Pd2Si3 [P63/mmc, #194] was studied in HSEsol, where its theoretical E_g equals 0.00 eV.
Within r2SCAN+D3(BJ), MoTiS4 [R3m, #160] (-0.8% uniaxial strain along [1-100]) is found to have a theoretical E_g of 0.00 eV.
cinnabar (mercury sulfide) (+2.25% shear strain between [0001] and [1-100]) was studied in SevenNet-l3i5+D3(BJ) (machine-learned potential) (remark: without LO-TO splitting), where its highest Γ-point phonon frequency equals 329 cm-1. In the lab, unstrained HgS (P3121) shows a highest zone-centre phonon of 342 cm⁻¹ (Raman and infrared spectroscopy).
MnRb2I4 [I4/mmm, #139] (-1.5% biaxial strain in the (001) plane) was studied in M06-SX, where its theoretical E_g equals 3.98 eV.